First-principles data

| formula | space group | case | experiment | functional | remark | result |
|---|---|---|---|---|---|---|
| trigonal CsRbZn2SbP | P3m1 | (1,1) superlattice | - | r²SCAN | - | volume 31.4 Å³ per atom |
| Cu2AlGaO4 | P2/m | 1 + 1 superlattice | - | TPSS | doubtful | orientationally averaged effective hole mass (harmonic average) 1.153 mₑ |
| trigonal Co2Al2Ge | P-3m1 | - | - | rMGGAC | - | N(E) within ~0.4 eV of E_F 0.610 states/eV per atom |
| monoclinic ZnSiSbAs | Pc | (2,2) superlattice | - | LDA | doubtful: it includes the strain energy of another functional's geometry | formation enthalpy -0.03 eV atom⁻¹ |
| delta′-Ti2N | I41/amd | - | - | r²SCAN | - | N(E) within ~0.4 eV of E_F 0.460 states/eV per atom |
| hexagonal ordered IrSn0.5Ge0.5 | P-6m2 | (1,1) superlattice | - | revTPSS | - | power reflection coefficient at 589 nm 63.33 %; 589 nm refractive index 1.998; optical extinction coefficient at a wavelength of 589 nm 3.578; 193 nm refractive index 1.784; optical extinction coefficient at a wavelength of 193 nm 2.683 |
| φ-AgIn2 | - | - | volume 22.17 Å³/atom (diffraction) | r²SCAN | - | volume 22.5 Å³ per atom |
| BaSrCa4SeTe5 | C2/m | 2 + 2 superlattice | - | GGA-PBEsol | - | formation enthalpy -1.72 eV atom⁻¹ |
| orthorhombic CaCe3S4 | Cmmm | - | - | PET-OMat-S (machine-learned potential) | - | Hill shear modulus 41.86 GPa; Hill-averaged Young's modulus 104.0 GPa; highest Γ-point phonon frequency of the simulation cell 267.2 1/cm; isotropic Poisson ratio (VRH) 0.242; polycrystalline longitudinal sound velocity 4.835 km/s; speed of sound (shear waves, polycrystal) 2.820 km/s |
| monoclinic Cu2AlInBr8 | C2 | (1,1) superlattice | - | HSE | - | volume 33.7 Å³ per atom |
| cubic Ti6SnPb | F4132 | (2,2) superlattice | - | r²SCAN | - | volume 18.1 Å³ per atom |
| In2Ga2AsPSb2 | P2 | 1 + 1 superlattice | - | GGA-PBEsol | - | bulk modulus K 55 GPa |
| Ta2Zr2In2AlGa | P4mm | 1 + 1 superlattice | - | LDA | - | N(E) within ~0.4 eV of E_F 0.525 states/eV per atom |
| tetragonal Ir2Co2SiGe | P4mm | (1,1) superlattice | - | r²SCAN | doubtful: the cells may be in different spin or electronic states, so their differences needn't come from the stated change | power reflection coefficient at 589 nm 53.71 %; 589 nm refractive index 3.479; optical extinction coefficient at a wavelength of 589 nm 3.162; 193 nm refractive index 1.956; optical extinction coefficient at a wavelength of 193 nm 2.115 |
| rhombohedral Sc3InSe6 | R3 | - | - | GGA-PBEsol | - | orientationally averaged effective hole mass (harmonic average) 0.319 mₑ |
| hexagonal RbZnAs | P63/mmc | - | - | HSE | - | formation enthalpy -0.53 eV atom⁻¹ |
| monoclinic Ir4In3Pb3 | P2/m | (1,1) superlattice | - | OFR2 | doubtful: it includes the strain energy of another functional's geometry | formation enthalpy 0.04 eV atom⁻¹ |
| hexagonal CsZnP | P63/mmc | - | - | PET-OMAD-S (machine-learned potential) | - | C44 16.68 GPa; highest Γ-point phonon frequency of the simulation cell 313.0 1/cm; isotropic Poisson ratio (VRH) 0.219; polycrystalline longitudinal sound velocity 3.919 km/s; speed of sound (shear waves, polycrystal) 2.350 km/s; θ_D from elastic constants 256.9 K |
| NbWB4 | R-3m | 2 + 2 superlattice | - | r²SCAN | - | crystal density 9.331 g/cm^3; ⟨d_NN⟩ 1.945 angstrom; unit cell dimension a 3.030 angstrom; lattice constant c 42.98 angstrom; average distance between W and its 10 nearest neighbours 2.351 angstrom; average distance between Nb and its 10 nearest neighbours 2.414 angstrom |
| RbKBa2P2 | P-4m2 | 2 + 2 superlattice | - | TASK | - | calculated band gap 2.47 eV |
| tetragonal BaSrCaMg | P4mm | (1,1) superlattice | - | MACE-MPA-0 (machine-learned potential) | - | Hill shear modulus 9.78 GPa; Hill-averaged Young's modulus 24.42 GPa; C11 25.45 GPa; C12 10.39 GPa; C13 13.48 GPa; C33 19.98 GPa |
| orthorhombic SrAg2Al | Cmcm | - | - | PET-OMat-S (machine-learned potential) | - | θ_D from elastic constants 185.2 K |
| hexagonal MoRuCo | P63/mmc | - | - | LDA | doubtful: the average over energy may be far from the value at the Fermi level itself, and can even change the other way | N(E) within ~0.4 eV of E_F 0.741 states/eV per atom |
| HfTiIr2 | P4/mmm | 1 + 1 superlattice | - | r²SCAN | - | crystal density 15.77 g/cm^3; ⟨d_NN⟩ 2.774 angstrom; unit cell dimension a 4.239 angstrom; lattice constant c 3.579 angstrom; average distance between Hf and its 12 nearest neighbours 2.849 angstrom; average distance between Ti and its 12 nearest neighbours 2.849 angstrom |
| tetragonal ZnPbBi2 | P4/mmm | - | - | GGA-PBEsol | - | crystal density 10.74 g/cm^3; ⟨d_NN⟩ 3.200 angstrom; unit cell dimension a 3.816 angstrom; lattice constant c 7.332 angstrom; average distance between Zn and its 10 nearest neighbours 3.239 angstrom |
| monoclinic Co2Ni2In2BiSb | Pm | (2,2) superlattice | - | r²SCAN | - | N(E) within ~0.4 eV of E_F 0.674 states/eV per atom |
| cubic CdO | Fm-3m | - | - | r2SCAN+D3(BJ) | - | median optical transition energy 5.801 eV |
| monoclinic Ti4Ni3Pt3 | C2/m | (2,2) superlattice | - | HSE | - | volume 14.2 Å³ per atom |
| cubic V3Si | - | - | - | r2SCAN+SOC | - | N(E) within ~0.4 eV of E_F 1.181 states/eV per atom |
| rhombohedral MgNb2C | R-3m | - | - | PBEsol+DMFT | - | largest screened d-shell local moment in the paramagnetic phase 0.072 μB; maximum short-time (τ = 0) d-shell moment 1.718 μB; quasi-particle mass in units of the bare band mass 1.081 |
| tetragonal WPt4 | I4/m | - | - | r²SCAN | - | N(E) within ~0.4 eV of E_F 0.784 states/eV per atom |
| orthorhombic CoRhIn4 | Pmmm | (2,2) superlattice | - | LDA | doubtful: it includes the strain energy of another functional's geometry | formation enthalpy -0.19 eV atom⁻¹ |